First-principles data

We ran PBEsol on Li2 Nb1 O6 Ta1 (Amm2) ((100)-plane biaxial strain: +1.5%) (remark: doubtful) and found that its mean electron mass is 2.73 m_e. When S4 Sn3 Te4 Ti1 (R3m) ((0001)-plane biaxial strain: -1.6%) is calculated with PBEsol, the lattice constant a is 7.694 Å, the lattice constant c is 19.04 Å, the density is 5.323 g/cm³, the mean distance to the nearest neighbour is 2.599 Å, the shortest distance from Sn to its first shell of neighbours is 2.569 Å and the longest distance from Sn to its first shell of neighbours is 2.621 Å. When tetragonal BaTiO3 (P4mm) (-1.5% biaxial strain in the (100) plane) is calculated with SevenNet-0 (machine-learned potential), the volume is 13.3 Å³/atom. Measurements on unstrained BaTiO3 (P4mm) find a volume of 12.85 Å³/atom (diffraction). We ran PBEsol on AuNiPdSn (P3m1) (remark: doubtful) and found that its mean Fermi velocity is 4.720 10⁵ m/s. When tetragonal bismuth oxybromide (P4/nmm) ((001)-plane biaxial strain: +2.4%) is calculated with LDA, the hole mass (harmonic mean over directions) is 1.314 m_e. We ran PBEsol on Al2 Ga2 N3 Sb1 (Pm) and found that its mean distance from the Sb site to its 4 nearest neighbours is 2.742 Å. We ran PBE on HfZrO4 (HZO) (Pc) ((001)-plane biaxial strain: +3%) (remark: doubtful) and found that its mean electron mass is 1.78 m_e. When Ge1 O7 Si1 Y2 (Cm) ((001)-plane biaxial strain: +2%) is calculated with PBEsol (remark: doubtful), the hole mass (harmonic mean over directions) is 2.463 m_e. When Hf1 S8 Sn2 Zr1 (C2/m) is calculated with PBEsol, the calculated band gap is 0.21 eV. When Mg2 S1 Se1 (Cm) is calculated with vdW-DF-C09, the calculated smallest direct gap is 2.844 eV. We ran LDA on YSc2In2N5 (R3m) (+1.6% biaxial strain in the (0001) plane) and found that its lattice constant a is 3.309 Å, its lattice constant c is 39.03 Å, its density is 6.440 g/cm³, its mean distance to the nearest neighbour is 2.293 Å, its shortest distance from In to its first shell of neighbours is 2.312 Å and its longest distance from In to its first shell of neighbours is 2.337 Å. When Al5 As2 P3 (R3m) is calculated with PBE, the lattice constant a is 3.955 Å, the lattice constant c is 48.47 Å, the density is 2.865 g/cm³ and the mean distance to the nearest neighbour is 2.407 Å. When Al1 Li1 O6 Ti2 (Pmm2) is calculated with PBEsol, the volume is 13.1 Å³/atom. We ran rev-vdW-DF2 on 1T-TiSSe (P3m1) and found that its volume is 20.2 Å³/atom. We ran RPBE on In1 O3 Sc1 (R32) ((0001) plane strained biaxially by -4.5%, remaining dimensions unchanged) and found that its energy relative to the unstrained cell is 70.35 meV/atom and its mean in-plane stress, positive in tension is -21.18 GPa. When B1 gallium nitride is calculated with PET-OMat-S (machine-learned potential) (remark: without LO-TO splitting), the top optical phonon is 205 cm-1. Experiment gives GaN (F-43m) a highest zone-centre phonon of 552 cm⁻¹. When N5 Nb2 Ti3 (R-3m) (12 GPa) is calculated with PBEsol, the density of states within about 0.2 eV of the Fermi level is 0.387 states/eV per atom. When S1 Se1 Sn1 (P1) is calculated with PBEsol, the calculated band gap is 1.28 eV. In the lab, S1 Se1 Sn1 (alloy, P-3m1) shows a band gap of 1.59 eV (nanostructure, diffuse reflectance). When TaVN2 (Pmm2) (-3% uniaxial strain along [100], other dimensions held) is calculated with PBE, the mean distance to the nearest neighbour is 2.116 Å, the shortest distance from N to its first shell of neighbours is 2.096 Å and the longest distance from N to its first shell of neighbours is 2.160 Å. When Ni3IrGe2Si2 (I4mm) (-3% uniaxial strain along [110]) is calculated with r2SCAN, the density of states within about 0.2 eV of the Fermi level is 0.207 states/eV per atom. We ran PBE on K1 Li1 Te2 (P63/mmc) (0.5 GPa) and found that its volume is 34.7 Å³/atom. We ran SevenNet-l3i5 (machine-learned potential) on Mg2LaNbO6 (Fm-3m) (remark: without LO-TO splitting) and found that its top optical phonon is 821 cm-1. When Br5 Cd2 Cl1 Fe1 (P3m1) ((0001)-plane biaxial strain: -0.75%) is calculated with rVV10, the density of states within about 0.2 eV of the Fermi level is 0.389 states/eV per atom, the spin polarisation near the Fermi level is -100 %, the largest spin moment on one atom is 3.487 μB, the energy relative to the unstrained cell is 0.582 meV/atom and the mean in-plane stress, positive in tension is -0.489 GPa. When Co1 Fe2 Pt1 (Amm2) is calculated with PBE, the density of states within about 0.4 eV of the Fermi level is 1.017 states/eV per atom, the spin polarisation near the Fermi level is -51.17 % and the largest spin moment on one atom is 2.830 μB.